First-principles data

Compound	Symmetry	Method	Result	measured
Au1 Ba1 Sb1	I4_1md, no. 109	GGA-PBEsol	density of states within about 0.4 eV of the Fermi energy 0.327 states/eV per atom	-
Co4 Ga1 Sn3	Pmmm, no. 47	r²SCAN	crystallographic density Dx 9.539 g cm⁻³; average distance from each atom to its closest neighbor 2.604 Å; a 3.085 Å; cell length b 4.316 Å; unit-cell edge length c 8.650 Å; mean separation ⟨d⟩ between tin and its 8 closest neighbors 2.666 Å	-
Cu3 Ta1	P6_3/mmc, no. 194	LDA	density of states within about 0.2 eV of the Fermi energy 0.795 states/eV per atom	-
Ag1 O3 Sb1	C2/m, no. 12	r2SCAN+D4	mean atomic volume 14.0 Å³ per atom	Ag1 O3 Sb1 (Fd-3m): volume = 13.44 Å³/atom (298 K, diffraction)